Computed values

SevenNet-0 (machine-learned potential) run on VH4O2Cl2 in C2/m (remark: not the ground state) finished: atomic volume = 14 Å^3/atom
r2SCAN run on Rb2KTeH in P4/mmm finished: atomic volume = 34 Å^3/atom
SOGGA run on TiCo4Al3 in I4/mmm finished: atomic volume = 12 Å^3/atom
PBEsol run on zincblende zinc sulphide, +3% uniaxial strain along [110] finished: atomic volume = 19 Å^3/atom [expt.: unstrained ZnS (F-43m): volume 19.09 Å³/atom (diffraction)]
PBEsol run on AgCd2InS4 in I-42m, at 3 GPa finished: atomic volume = 23 Å^3/atom
GFN1-xTB (tight binding) run on rock-salt PbSe in Fm-3m, -1.2% biaxial strain in the (110) plane finished: atomic volume = 26 Å^3/atom [expt.: unstrained PbSe (Fm-3m): volume 28.71 Å³/atom (diffraction)]
rSCAN run on ScHgZnAl in F-43m finished: atomic volume = 18 Å^3/atom
MACE-MPA-0 (machine-learned potential) run on In4GaP3As2 in R3m, -1.5% uniaxial strain along [11-20] finished: atomic volume = 27 Å^3/atom
TM run on ZrTiAg in I4mm, +2% uniaxial strain along [100] finished: atomic volume = 19 Å^3/atom
PET-OMAD-S (machine-learned potential) run on In4Ga3As7 in R3m finished: atomic volume = 26 Å^3/atom
HISS run on YFe2Zn in R3m (remark: doubtful: it relaxed to a cell whose proportions differ from the given one's by over 8%) finished: atomic volume = 19 Å^3/atom
r2SCAN run on HfTiN2S in I4mm, -0.5% biaxial strain in the (001) plane finished: atomic volume = 18 Å^3/atom
r2SCAN run on CuBi2VO6 in C2/m (remark: doubtful: a missing or small moment may come from starting with too little spin, or none) finished: atomic volume = 12 Å^3/atom
r2SCAN run on YNiCdSi2 in I-4m2 finished: atomic volume = 17 Å^3/atom
PET-OMat-S (machine-learned potential) run on Cu6SnWSe4S4 in Imm2 finished: atomic volume = 21 Å^3/atom
PBEsol run on YBS3 in C2/m finished: atomic volume = 18 Å^3/atom
MACE-MPA-0 (machine-learned potential) run on Na2HgSiS4 in I-42m finished: atomic volume = 25 Å^3/atom
LDA run on RuPtAl2 in Pmmm finished: atomic volume = 13 Å^3/atom
OFR2 run on PtRhCu2 in Cmmm finished: atomic volume = 13 Å^3/atom
LDA run on CaV2Ga4 in I4/mmm finished: atomic volume = 15 Å^3/atom
LDA run on Ca2Si (dicalcium silicide) in Fm-3m, +4.5% uniaxial strain along [001] finished: atomic volume = 30 Å^3/atom
LDA+U run on Mg6HfO8 in Fm-3m finished: atomic volume = 10 Å^3/atom
r2SCAN-L run on Mg2PbS3 in P-3m1 finished: atomic volume = 20 Å^3/atom
r2SCAN run on ordered Sn0.4Si0.6 in Cm finished: atomic volume = 25 Å^3/atom